Simulation summary

* lutetium orthoniobate (LuNbO<sub>4</sub>) in F-43m, no. 216: r²SCAN+D3(BJ) static dielectric constant κ 4 [measured: LuNbO4 (C2/c): static permittivity 17.4 (ceramic, microwave frequency (GHz))]
* Hf2In2N in R-3m, on the lattice of Ti2In2N: r²SCAN (remark: without LO-TO splitting) highest Γ-point phonon frequency 614 1/cm
* CaMg2NAs in P4/mmm, on the lattice of CaMg2NSb: HSE06 average nearest-neighbour interatomic distance 2.417 Å, mean distance between the arsenic site and the 12 closest atoms 3.205 Å
* Y<sub>2</sub>CN<sub>2</sub>O<sub>2</sub> in P-3m1, no. 164, same cell size and shape as Lu<sub>2</sub>CN<sub>2</sub>O<sub>2</sub>: HSE06 theoretical min. direct gap 5.384 eV
* NbTaSiC<sub>3</sub> in P3m1, no. 156: LDA (remark: doubtful: it includes the strain energy of another functional's geometry) formation energy from the elements 0.1 eV per atom
* Ga<sub>2</sub>Cu<sub>2</sub>CaSr in P-3m1, no. 164: GGA-PBEsol compression modulus 53 GPa
* InZn<sub>5</sub>V<sub>2</sub> in C222, no. 21: WC theoretical VBM–CBM gap 0.0 eV
* Zn<sub>3</sub>LaSi in P4mm, no. 99: MACE-MPA-0 (machine-learned potential) atomic volume 19 Å^3/atom
* post-perovskite calcium metastannate: GGA-PBEsol G<sub>VRH</sub> 71.72 GPa, modulus of elasticity (Hill average) 184.0 GPa, maximum zone-centre vibrational frequency of the computational cell 667.3 1/cm, Poisson's ratio (Voigt–Reuss–Hill average) 0.283, longitudinal wave speed c<sub>L</sub> in a polycrystal 6.482 km/s, transverse sound velocity v<sub>t</sub> of the polycrystalline aggregate 3.568 km/s [measured: CaSnO3 (Pnma): shear modulus 88 GPa (powder, ultrasonic interferometry); CaSnO3 (orthorhombic, Pnma): longitudinal speed of sound 6.97 km/s (polycrystal), transverse speed of sound 4.02 km/s (polycrystal)]
* In<sub>6</sub>Ti in Fm-3m, no. 225: r²SCAN formation energy from the elements 0.0 eV per atom
* AlPdGa in P-6m2: GGA-PBEsol density of states within about 0.2 eV of the Fermi energy 0.352 states/eV per atom, avg. Fermi velocity v<sub>F</sub> 6.924 10⁵ m/s, direction-averaged ω<sub>p</sub> 5.887 eV, unscreened plasma energy in the basal plane 6.003 eV, c-axis Drude plasma frequency 5.648 eV, (ρλ)_avg over directions 11.84 10⁻¹⁶ Ω m²
* AuMgBa in P4/nmm, no. 129: GGA-PBEsol formation energy from the elements -0.5 eV per atom
* stannite copper cadmium tin selenide in I-42m, no. 121, +1.5% strain applied along the [001] axis: GGA-PBEsol (remark: without LO-TO splitting) highest Γ-point phonon frequency 223 1/cm
* NbRuSi in P-6m2: r²SCAN+rVV10 atomic volume 15 Å^3/atom
* CdPd<sub>5</sub>P in P4/mmm, no. 123: HSE06 theoretical VBM–CBM gap 0.0 eV
* Cd<sub>3</sub>TeS<sub>2</sub> in C2, no. 5: Stillinger-Weber (force field) (remark: doubtful) wavenumber of the lowest-lying optical phonon at the Brillouin zone centre (negative if imaginary) 34.42 1/cm
* TiPtRu2 in P4/mmm: r²SCAN formation energy from the elements -0.5 eV per atom
* RuCo<sub>2</sub>Si<sub>2</sub> in I4/mmm, no. 139, (001)-plane biaxial strain: +2%, cell clamped out of plane: mBEEF density of states within about 0.2 eV of the Fermi energy 0.507 states/eV per atom, spin polarisation of the electronic states near the Fermi level -50.83 %, largest atomic spin magnetic moment 1.286 Bohr magnetons, ΔE vs. the undeformed cell -10.63 meV per atom, mean biaxial stress (tension positive) 5.329 GPa
* Zn<sub>4</sub>LuCa in F-43m, no. 216: PET-OMat-S (machine-learned potential) compression modulus 59 GPa
* ordered PbGe<sub>0.5</sub>Sn<sub>0.5</sub> in P3m1, no. 156, under biaxial strain of -2.4% in the (0001) plane: r²SCAN-L density of states within about 0.2 eV of the Fermi energy 0.170 states/eV per atom
* AlInSiS in Cc: PET-MAD-S 1.6 (machine-learned potential) G<sub>VRH</sub> 27.56 GPa, modulus of elasticity (Hill average) 71.77 GPa, maximum zone-centre vibrational frequency of the computational cell 468.0 1/cm, formation energy referenced to the I-42d phases of Al<sub>2</sub>SiS and In<sub>2</sub>SiS -1.444 meV per atom, Poisson's ratio (Voigt–Reuss–Hill average) 0.302, longitudinal wave speed c<sub>L</sub> in a polycrystal 5.293 km/s
* ordered CdSe<sub>0.125</sub>Te<sub>0.875</sub> in P-42m, no. 111: GW (G0W0 from r²SCAN) theoretical VBM–CBM gap 1.6 eV
* CdSe in R3m: HSE06 wavenumber of the lowest-lying optical phonon at the Brillouin zone centre (negative if imaginary) 25.89 1/cm
* As<sub>3</sub>BN<sub>4</sub> in P-43m, no. 215: r²SCAN theoretical density 5.112 g/cm³, average nearest-neighbour interatomic distance 1.770 Å, unit cell dimension a 4.559 Å, mean distance between the arsenic site and the 4 closest atoms 2.159 Å
* ScInAu<sub>2</sub>Se<sub>3</sub>S in P1, no. 1: LDA (remark: doubtful) harmonic average of the effective mass of holes over crystal directions 0.818 m₀
* RuFrF<sub>6</sub> in R-3, no. 148: HISS net spin moment 0.4 Bohr magnetons per atom
* ZrRu3B in Pm-3m: HISS+SOC density of states within about 0.2 eV of the Fermi energy 0.240 states/eV per atom, G<sub>VRH</sub> 184.9 GPa, modulus of elasticity (Hill average) 454.8 GPa, elastic tensor component C<sub>11</sub> 583.5 GPa, elastic tensor component C<sub>12</sub> 128.6 GPa, elastic tensor component C<sub>44</sub> 161.0 GPa
* ZnCoRuY<sub>2</sub> in Imm2, no. 44: PET-OMat-S (machine-learned potential) (remark: without LO-TO splitting) highest Γ-point phonon frequency 201 1/cm
* BiAsTe2S in P2/m, on the lattice of BiSbTe2S: HSE06+D3(BJ) theoretical VBM–CBM gap 0.4 eV
* AuCa<sub>2</sub> in I4/mmm, no. 139: r²SCAN atomic volume 29 Å^3/atom
* Zr<sub>2</sub>MgSi in P4/mmm, no. 123: GGA-PBEsol formation energy from the elements -0.3 eV per atom
* Mo<sub>5</sub>Ta in P-3m1, no. 164: HSE06 density of states within about 0.2 eV of the Fermi energy 0.461 states/eV per atom